DFT results

When Ba_Sr in Ta2SrO6 (Pnma) (1/4 substitution) is calculated with evGW0@r2SCAN, the theoretical widest gap in the density of states around E_F is 4.942 eV and the theoretical gap between the highest occupied and lowest unoccupied levels is 4.942 eV. Experiment gives undoped Ta2SrO6 (orthorhombic, Pnma) a band gap of 4.4 eV. We ran DFT (LDA) on Sn_Al (site 2 of 2) in AlKS2 (C2) (1/8 substitution) and found that its theoretical widest gap in the density of states around E_F is 1.777 eV and its theoretical gap between the highest occupied and lowest unoccupied levels is 0.141 eV. We ran DD-RSH-CAM on V_As^{×} (site 3 of 5) in Al3Ga2As5 (Cm) (supercell of 30 atoms) (remark: doubtful: the run may have ended in a false, metastable or unconverged electronic or spin state) and found that its theoretical widest gap in the density of states around E_F is 1.015 eV, its theoretical gap between the highest occupied and lowest unoccupied levels is 0.000 eV, its total spin moment m_s of the cell is 0.250 μ_B and its maximum atom-resolved spin moment is 0.043 μ_B. We ran r2SCAN+rVV10 on AlGa3In3As7 (Cm) and found that its theoretical widest gap in the density of states around E_F is 0.659 eV and its theoretical gap between the highest occupied and lowest unoccupied levels is 0.659 eV. When N_As (site 3 of 6) in GaBAs2 (P3m1) (1/24 substitution) is calculated with HISS (remark: doubtful), the theoretical widest gap in the density of states around E_F is 0.767 eV. When Zn_W in WCaO4 (C2/c) (1/4 substitution) is calculated with DFT-HSE06, the theoretical widest gap in the density of states around E_F is 2.998 eV, the theoretical gap between the highest occupied and lowest unoccupied levels is 2.998 eV, the total spin moment m_s of the cell is 4 μ_B and the maximum atom-resolved spin moment is 0.828 μ_B. We ran DFT-r2SCAN on V substituting for Hf in HfSiO4 (I41/amd) (25% V) and found that its theoretical widest gap in the density of states around E_F is 1.137 eV and its theoretical gap between the highest occupied and lowest unoccupied levels is 1.137 eV. Experimentally, undoped HfSiO4 (amorphous) has a band gap of 6.0 eV. When Sn_Bi in CrBiS3 (P-1) (1/6 substitution) is calculated with DFT-HSE06, the theoretical widest gap in the density of states around E_F is 0.328 eV, the theoretical gap between the highest occupied and lowest unoccupied levels is 0.129 eV, the total spin moment m_s of the cell is 17 μ_B and the maximum atom-resolved spin moment is 3.100 μ_B. We ran r2SCAN0 on Al substituting for Ga (site 3 of 4) in In4Ga4P3As5 (P3m1) (1 in 12) and found that its theoretical widest gap in the density of states around E_F is 1.548 eV and its theoretical gap between the highest occupied and lowest unoccupied levels is 1.548 eV. We ran DFT-HSE06 on S_Se in Be2SeTe (I-42d) (1/16 substitution) and found that its theoretical widest gap in the density of states around E_F is 2.913 eV and its theoretical gap between the highest occupied and lowest unoccupied levels is 2.913 eV. When a neutral O interstitial in ScGa3Al2N6 (P-4m2) (48-atom cell) is calculated with DFT-HSE06, the theoretical widest gap in the density of states around E_F is 3.741 eV and the theoretical gap between the highest occupied and lowest unoccupied levels is 3.741 eV. We ran DD-RSH-CAM on Se substituting for Br (site 2 of 2) in Ca4PAsBr2 (P2/m) (1 in 8) (remark: doubtful: a hybrid seldom loses a moment, so this one has probably kept a false state from its start) and found that its theoretical widest gap in the density of states around E_F is 1.991 eV, its theoretical gap between the highest occupied and lowest unoccupied levels is 0.000 eV, its total spin moment m_s of the cell is 0.000 μ_B and its maximum atom-resolved spin moment is 0.000 μ_B. When BiTlAg2Cl6 (R3) is calculated with DD-PBE0, the theoretical widest gap in the density of states around E_F is 4.723 eV and the theoretical gap between the highest occupied and lowest unoccupied levels is 4.723 eV. When SiO2 (P1) is calculated with rSCAN, the theoretical widest gap in the density of states around E_F is 6.486 eV and the theoretical gap between the highest occupied and lowest unoccupied levels is 6.486 eV. In experiments on SiO2 (amorphous), the band gap is 8.9 eV (approximate). We ran HSE06+D3(BJ) on YSiTe3 (P-31m) and found that its theoretical widest gap in the density of states around E_F is 1.504 eV and its theoretical gap between the highest occupied and lowest unoccupied levels is 1.504 eV. We ran DFT-HSE06 on In_Ge in Ba2GeP2 (P21/c) (1/8 substitution) and found that its theoretical widest gap in the density of states around E_F is 0.526 eV, its theoretical gap between the highest occupied and lowest unoccupied levels is 0.526 eV, its total spin moment m_s of the cell is 1 μ_B and its maximum atom-resolved spin moment is 0.088 μ_B. We ran DFT-HSE06 on Zn3HgSeTe3 (P3m1) and found that its theoretical widest gap in the density of states around E_F is 0.696 eV and its theoretical gap between the highest occupied and lowest unoccupied levels is 0.696 eV. We ran HSE06+D3(BJ) on a neutral Se vacancy (next to 1 Hf and 2 Zr) in Hf3ZrS6Se2 (Pm) (24-atom cell) (remark: doubtful: the moment doesn't fit the electron count, so bands are partly filled on this k-mesh) and found that its theoretical widest gap in the density of states around E_F is 0.526 eV, its theoretical gap between the highest occupied and lowest unoccupied levels is 0.000 eV, its total spin moment m_s of the cell is 1.5 μ_B and its maximum atom-resolved spin moment is 0.237 μ_B. We ran HISS on Ba2Sc2O5 (Cm) and found that its theoretical widest gap in the density of states around E_F is 4.931 eV and its theoretical gap between the highest occupied and lowest unoccupied levels is 4.931 eV. We ran DFT-HSE06 on Ga_Al (site 1 of 3) in Al3In3NP5 (P3m1) (1/9 substitution) and found that its theoretical widest gap in the density of states around E_F is 0.244 eV and its theoretical gap between the highest occupied and lowest unoccupied levels is 0.244 eV. When Mg3Y2Si3N8 (Pm) is calculated with DFT-HSE06, the theoretical widest gap in the density of states around E_F is 2.362 eV and the theoretical gap between the highest occupied and lowest unoccupied levels is 2.362 eV. We ran revPBE0 on Rb_Cs (site 2 of 2) in FeCsF4 (P4/nmm) (1/4 substitution) (remark: not the ground state) and found that its theoretical widest gap in the density of states around E_F is 4.522 eV, its theoretical gap between the highest occupied and lowest unoccupied levels is 4.522 eV, its total spin moment m_s of the cell is 20 μ_B and its maximum atom-resolved spin moment is 4.380 μ_B. We ran HSE06+D3(BJ) on CdI2-type HfSe2 and found that its theoretical widest gap in the density of states around E_F is 1.161 eV and its theoretical gap between the highest occupied and lowest unoccupied levels is 1.161 eV. Experiment gives it a band gap of 1.1 eV. When 15R-SiC is calculated with DD-RSH-CAM, the theoretical widest gap in the density of states around E_F is 3.116 eV and the theoretical gap between the highest occupied and lowest unoccupied levels is 3.116 eV. In the lab, it shows a band gap of 3.0 eV (15R, indirect). When a neutral O vacancy (site 1 of 8) in Mg2CdZnO4 (Pm) (64-atom cell) is calculated with DFT-HSE06, the theoretical widest gap in the density of states around E_F is 2.329 eV and the theoretical gap between the highest occupied and lowest unoccupied levels is 2.329 eV. We ran mBEEF on S_O (site 1 of 6) in Zr3Y4O12 (P-1) (1/24 substitution) and found that its theoretical widest gap in the density of states around E_F is 4.228 eV and its theoretical gap between the highest occupied and lowest unoccupied levels is 4.228 eV. We ran DFT-r2SCAN on Ra_Rb (site 1 of 2) in hexagonal Rb2GeF6 (P63mc) (1/8 substitution) (remark: doubtful: the cell isn't fully relaxed) and found that its theoretical widest gap in the density of states around E_F is 4.249 eV and its theoretical gap between the highest occupied and lowest unoccupied levels is 0.474 eV. We ran DFT-HSE06 on In_Cd in Zn3CdSe4 (Cm) (1/4 substitution) and found that its theoretical widest gap in the density of states around E_F is 1.725 eV and its theoretical gap between the highest occupied and lowest unoccupied levels is 0.000 eV. In the lab, Zn3CdSe4 (alloy, F-43m) shows a band gap of 2.46 eV (film, 15 K, photoluminescence). We ran mBEEF on Ge_Si in Ag2BeSiS4 (I-4) (1/5 substitution) and found that its theoretical widest gap in the density of states around E_F is 2.486 eV and its theoretical gap between the highest occupied and lowest unoccupied levels is 2.486 eV. When SrAsH (P21/m) is calculated with DFT-HSE06, the theoretical widest gap in the density of states around E_F is 1.238 eV and the theoretical gap between the highest occupied and lowest unoccupied levels is 1.238 eV. When Ag_Cd in Zn2SnCdO4 (Pm) (1/4 substitution) is calculated with r2SCAN+D3(BJ), the theoretical widest gap in the density of states around E_F is 0.601 eV and the theoretical gap between the highest occupied and lowest unoccupied levels is 0.000 eV. We ran DFT-HSE06 on Au_Y (site 1 of 3) in B-type Y2O3 (8.33% Au doping) (remark: doubtful: the cells may differ in a second way, such as a distortion that only some of them made, so their differences needn't come from the stated change) and found that its theoretical widest gap in the density of states around E_F is 3.293 eV and its theoretical gap between the highest occupied and lowest unoccupied levels is 3.293 eV. As measured, undoped Y2O3 (Ia-3) has a band gap of 5.6 eV (approximate).